MAX-phase Mo$_{2}$GaC, under uniaxial strain of -1.6% in the [0001] direction; PET-MAD-S 1.6 (machine-learned potential); mean atomic volume 13.2 Å³ per atom
PbGa$_{2}$ (space group I4/mmm, tetragonal); PBEsol; E$_{f}$ 0.07 eV atom⁻¹
silicon-V; LDA (VWN); N(E) within ~0.2 eV of E$_{F}$ 0.375 states/eV per atom; avg. Fermi velocity v$_{F}$ 14.30 10⁵ m/s
Mg6SnO8 (space group Fm-3m); PBEsol; static ε$_{r}$ 10.0
Ir$_{3}$Co$_{2}$ (space group I4/mmm, tetragonal); PBEsol+SOC; N(E) within ~0.2 eV of E$_{F}$ 1.293 states/eV per atom; maximum site-projected spin moment 1.070 μB; maximum absolute local orbital moment 0.074 μB
ZrPt$_{2}$Se$_{6}$ (space group P$\bar{3}$1m, trigonal); MS-PBEl (remark: doubtful); CBM effective mass 0.82 m_e
β-oxygen (O), ε$_{biax}$ = -1% in the (0001) plane; HSE06+D3 (remark: doubtful: two programs disagree under rVV10); cell parameter a 3.390 angstrom; c 11.30 angstrom; nearest-neighbor distance averaged over all atoms 1.210 angstrom; d$_{min}$(O–first shell) 1.210 angstrom; longest O–X distance (X = first-shell neighbor) 1.210 angstrom [measured: unstrained O2 (β, R-3m): a = 3.307, c = 11.256 Å]
ReNi$_{7}$ (space group Fm$\bar{3}$m, cubic); PBEsol (remark: doubtful); net magnetization 0.24 Bohr magnetons per atom
Cd$_{2}$SSe (space group P3m1, trigonal), shear strain of +2.25% between the [11$\bar{2}$0] and [1$\bar{1}$00] directions; r2SCAN; CBM effective mass 0.12 m_e
ZnTe (zinc telluride) (space group I4/m, tetragonal); DD-RSH-CAM; computed E$_{g}$^dir 2.398 eV [measured: ZnTe (sphalerite, F-43m): band gap = 2.25 eV (at Γ)]
cristobalite-like germanium diselenide (space group I$\bar{4}$2d, tetragonal); PBEsol; C33 35.29 GPa; C44 21.09 GPa; VRH Poisson's ratio 0.245; speed of sound (longitudinal, polycrystalline) 2.639 km/s; aggregate shear-wave velocity V$_{S}$ 1.534 km/s; Debye temperature from elastic wave velocities 169.2 K
NpH$_{2}$ (neptunium dihydride) (space group Fm$\bar{3}$m, cubic), ε$_{biax}$ = +0.8% in the (001) plane; rVV10 (remark: not the ground state); net magnetization 1.31 Bohr magnetons per atom
MnC18N5H16O4 (space group P-1), +4.5% uniaxial strain along [001], other dimensions held; r2SCAN+SOC (remark: doubtful); m$_{h}$* (harmonic average over directions) 1.435 m_e
Zr$_{3}$Au$_{3}$Zn$_{3}$Al$_{2}$Ga (space group P$\bar{1}$, triclinic); r2SCAN; E$_{f}$ -0.48 eV atom⁻¹
Cs$_{2}$PoI$_{6}$ (space group Fm$\bar{3}$m, cubic); PBEsol; computed energy band gap 1.34 eV
Ga$_{2}$AlAs$_{3}$ (space group I$\bar{4}$m2, tetragonal), ε$_{biax}$ = +2.4% in the (001) plane; GW (G₀W₀@PBE); computed E$_{g}$^dir 1.309 eV
double perovskite Sr2TiMoO6 (space group Fm-3m); r2SCAN; N(E) within ~0.2 eV of E$_{F}$ 0.332 states/eV per atom; modulus of rigidity (Hill average) 105.8 GPa; Hill Young's modulus E$_{H}$ 268.4 GPa; C11 362.1 GPa; C12 108.8 GPa; C44 93.81 GPa
CH$_{2}$ClI (space group Pna2$_{1}$, orthorhombic), ε$_{biax}$ = +0.5% in the (001) plane; r2SCAN; m$_{h}$* (harmonic average over directions) 2.760 m_e
ZrMo3V2N6 (space group P3m1); LDA; N(E) within ~0.4 eV of E$_{F}$ 0.452 states/eV per atom
RuFeCoGa (space group P$\bar{4}$2m, tetragonal); MACE-MPA-0 (machine-learned potential); bulk modulus B 204 GPa
Cd$_{4}$GeTe$_{5}$ (space group R$\bar{3}$m, rhombohedral); SevenNet-l3i5 (machine-learned potential); bulk modulus B 48 GPa
C12F8AuN5O3 (space group C2); CAM-B3LYP; computed E$_{g}$^dir 6.153 eV
Cs2RhBr5 (space group P4/mmm); WC (remark: doubtful: it includes the strain energy of another functional's geometry); E$_{f}$ -1.41 eV atom⁻¹
Ti$_{4}$CuAl (space group P4/mmm, tetragonal); vdW-DF3-opt1; computed energy band gap 0.00 eV
ErLa$_{2}$O$_{4}$Cl (space group P4/mmm, tetragonal); SevenNet-l3i5 (machine-learned potential) (remark: not the ground state); C11 142.7 GPa; C12 53.78 GPa; C13 16.57 GPa; C33 65.69 GPa; C44 -7.09 GPa
C$_{3}$H$_{12}$GaN (space group R3m, rhombohedral), under an applied pressure of 2 GPa; DD-r2SCANH; computed energy band gap 8.73 eV
In$_{2}$NP (space group P3m1, trigonal), P3m1-type order, 12% pairs of dissimilar atoms; AM05 (remark: doubtful: it includes the strain energy of another functional's geometry); total energy minus that of the P3m1 configuration in which 25% of pairs are unlike -9.017 meV per atom
Na2TlInCl4 (space group Imma); LDA (remark: doubtful: it includes the strain energy of another functional's geometry); E$_{f}$ -1.50 eV atom⁻¹
Nb$_{3}$V$_{5}$Pt (space group Imm2, orthorhombic); PET-OMat-S (machine-learned potential); E$_{f}$ -0.13 eV atom⁻¹
Ge$_{2}$SnSSe$_{2}$ (space group Imm2, orthorhombic); PBEsol (remark: doubtful: it relaxed to a cell whose proportions differ from the given one's by over 8%); E$_{f}$ -0.30 eV atom⁻¹
Mg$_{2}$SiO$_{4}$ (magnesium orthosilicate) (space group P$\bar{3}$m1, trigonal), ε$_{biax}$ = -2.4% in the (0001) plane; PBEsol; mean atomic volume 10.1 Å³ per atom [measured: unstrained Mg2SiO4 (Pnma): volume = 10.37 Å³/atom (298 K, diffraction)]
CsKSF$_{6}$ (space group P312, trigonal); PBEsol; strong-absorption edge at α = 10 × 10⁴ cm⁻¹ 4.058 eV; reflectance (589 nm) 6.402 %; 589 nm refractive index 1.677; optical extinction coefficient at a wavelength of 589 nm 0.000; 193 nm refractive index 1.965; optical extinction coefficient at a wavelength of 193 nm 0.214